Calculated properties

Crystal, Space group, System, Theory, Remark, Result, measured
hexagonal La2O3, P-3m1, +1.5% uniaxial strain along [1-100], LDA, -, calculated bandgap energy 3.65 eV, unstrained La2O3 (P-3m1): band gap = 5.34 eV (optical spectra)
orthorhombic CsAg₂Br₃, No. 71, -, HSE06, -, ρ 4.894 g/cm^3; average nearest-neighbor distance 2.908 Å; unit-cell edge length a 4.701 Å; unit-cell parameter b 5.967 Å; lattice parameter c 14.23 Å; average Br-site bond length (first coordination sphere) 2.844 Å, -
tetragonal Y₃Zn₂Si, No. 123, using the Y₃Zn₂Ga cell parameters, GAM, -, density of states within about 0.2 eV of the Fermi energy 0.768 states/eV per atom, -
Sn2CGe, P3m1, -, r2SCAN, without LO-TO splitting, maximum zone-center phonon frequency (no LO-TO splitting) 565 cm⁻¹, -
MgN6, Fddd, -, r2SCAN, doubtful: two programs disagree under PBEsol, ρ 1.495 g/cm^3; unit-cell edge length a 6.651 Å; unit-cell parameter b 9.236 Å; lattice parameter c 15.68 Å, -
tetragonal Sr₂K₂NiO₂S₂, No. 139, using the Sr₂K₂NiO₂Se₂ cell parameters, HSE06, doubtful, calculated bandgap energy 1.57 eV, -
RhSbSe, P213, -, r2SCAN, -, "lowest optical phonon frequency at Γ (imaginary shown as negative) 103.9 cm⁻¹; isotropic average of the lattice thermal conductivity tensor at room temperature 16.02 W/m·K; κl,avg (300 K, no isotope scattering) 16.82 W/m·K", -
hexagonal Ba₂Zn₃Si, No. 187, -, LDA (VWN), -, calculated bandgap energy 0.00 eV, -
NbAgCo4, F-43m, -, HSE06, doubtful, net spin moment 1.00 Bohr magnetons per atom, -
trigonal lithium indium oxide, No. 156, -, WC, -, effective mass of electrons 0.33 m_0, -
Mo2CoB2, Immm, +1% biaxial strain in the (001) plane, HSE06, -, calculated bandgap energy 0.00 eV, -
monoclinic CaPb₂WO₆, No. 12, -, HSE06, -, unit-cell edge length a 9.900 Å; unit-cell parameter b 5.786 Å; lattice parameter c 6.010 Å; ρ 8.562 g/cm^3; average nearest-neighbor distance 2.071 Å; conventional-cell β 124.2 °, -